First-principles data

crystal  symmetry  system  method  average volume per atom [Å³ per atom]  experiment
WHfN$_{2}$  P$\bar{6}$m2, #187  -  PBE  11.0  -
ordered Cd$_{0.5}$Zn$_{0.5}$S  P3m1, #156  -  r²SCAN  22.4  -
MgTe  F$\bar{4}$3m, #216  -  PBE  34.4  MgTe (P63mc): volume 33.00 Å³/atom (diffraction)
rock-salt ZrC  Fm-3m  -  r²SCAN  13.1  volume 12.98 Å³/atom (298 K, diffraction)
β-PbF$_{2}$  -  -  PBEsol  17.1  volume 17.46 Å³/atom (diffraction)
Li$_{2}$CN$_{2}$  I4/mmm, #139  +1% uniaxial strain along [001]  PBE  12.2  unstrained Li2CN2 (I4/mmm): volume 11.78 Å³/atom (diffraction)
zinc-blende ZnS  F-43m  -2.4% uniaxial strain along [111]  PW91  19.9  unstrained ZnS (F-43m): volume 20.51 Å³/atom (diffraction)
cubic Li$_{3}$Sb  -  -  SevenNet-l3i5+D3(BJ) (machine-learned potential)  16.2  volume 17.64 Å³/atom (diffraction)